DFT results

When Al4P2AsSb in Amm2 is calculated with hybrid DFT (HSE06), the calculated bandgap is 1.2 eV. When YNi2B2C in I4/mmm is calculated with DFT (PBE), the density of states within about 0.2 eV of the Fermi energy is 0.478 states/eV per atom. We ran DFT (PBEsol) on Sr2SnTiO6 in P4/mmm and found that its E_f is -2.8 eV/atom. When cubic ScN ((001) biaxial strain, ε = -3%) is calculated with DFT (PBE) (remark: without LO-TO splitting), the ω_max(Γ) is 374 cm^-1. When ScN (Fm-3m) is measured, the highest zone-centre phonon is 340.7 cm⁻¹ (film, spectroscopic ellipsometry). When Fe3Pt2Ni7 in Pmmm is calculated with EAM (force field) (remark: without LO-TO splitting), the ω_max(Γ) is 300 cm^-1. We ran LAK on TaPO5 in C2/c (at the lattice parameters of VPO5) and found that its calculated direct gap Eg,dir is 4.713 eV. When a sheet of HfSe2 is calculated with LAK, the ionization potential (IP) is 6.1 eV. We ran DFT (PBEsol) on Sn5Ge3Pb4 in P3m1 and found that its density of states within about 0.4 eV of the Fermi energy is 0.252 states/eV per atom. When LaPd2Si2 in I4/mmm is calculated with DFT (PBE), the out-of-plane (c-axis) ρλ product is 8.500 10⁻¹⁶ Ω m². When ScAgOS in I-4m2 is calculated with SevenNet-0 (machine-learned potential), the E_f is -1.4 eV/atom. When Y2FeCo3B4 in C222 is calculated with DFT (PBEsol), the calculated bandgap is 0.0 eV. When GeSi9C2 in Cm is calculated with AM05, the density of states within about 0.4 eV of the Fermi energy is 0.122 states/eV per atom. When LaYO3 in P-3m1 (biaxially strained by +1% in the (10-10) plane, cell otherwise fixed) is calculated with DFT (PBEsol), the minimum optical phonon frequency ω_min at the Γ point (imaginary modes negative) is 66.47 cm^-1. We ran DFT (PBEsol) on GaSb and found that its calculated Vickers hardness (empirical relation) is 4.670 GPa, its longitudinal acoustic velocity (polycrystalline average) is 4.111 km/s, its aggregate shear-wave velocity VS is 2.356 km/s and its θD^el is 255.0 K. Measurements on it find a Knoop hardness of 450 kgf/mm², or 4.41 GPa (25 g load, orientation-dependent), a longitudinal speed of sound of 4.26 km/s (298 K), a transverse speed of sound of 2.52 km/s and a Debye temperature of 266 K (zincblende, 300 K). When a two-dimensional crystal of SnPtSSe3 is calculated with DFT (PBEsol) (remark: doubtful), the ionization potential (IP) is 5.5 eV. When delafossite CuCrO2 is calculated with PBE0 (remark: not the ground state), the net magnetic moment μ is 0.8 μ_B/atom. We ran DFT (PBE) on a two-dimensional crystal of AlPN2 (biaxial in-plane strain ε = -0.8%) and found that its conduction band minimum below the vacuum level is 4.3 eV. When Sr3HfMn2O9 in P4mm ((001) biaxial strain, ε = -1.5%) is calculated with DFT (r2SCAN), the average volume per atom is 12 Å³/atom. When MgZnO2 in R3m (biaxially strained by +1.6% in the (0001) plane, cell otherwise fixed) is calculated with rigid-ion Morse (force field), the E_strained − E_unstrained is 5.710 meV atom⁻¹ and the mean in-plane normal stress in the tension-positive convention is 4.641 GPa. We ran DFT (PBE) on ZrWN2 in P-3m1 and found that its density of states within about 0.2 eV of the Fermi energy is 0.290 states/eV per atom. We ran SevenNet-l3i5 (machine-learned potential) on Ag4In4Se7S in R3m and found that its Hill shear modulus is 9.41 GPa, its Hill Young's modulus EH is 26.78 GPa, its C11 is 88.06 GPa, its C12 is 43.89 GPa, its C13 is 44.11 GPa and its C33 is 81.27 GPa. When IrCo3 in P-6m2 (biaxially strained by +2% in the (0001) plane, cell otherwise fixed) is calculated with DFT (PBEsol), the net magnetic moment μ is 1.3 μ_B/atom. We ran GLLB-SC on Ba2ScNbO6 in P4/mmm and found that its electron effective mass m* is 0.59 m₀. We ran DFT (r2SCAN) on Pd2As in Cmc2_1 ((001) biaxial strain, ε = -0.75%) and found that its average volume per atom is 16 Å³/atom. In the lab, unstrained Pd2As (Cmc21) shows a volume of 14.98 Å³/atom (diffraction).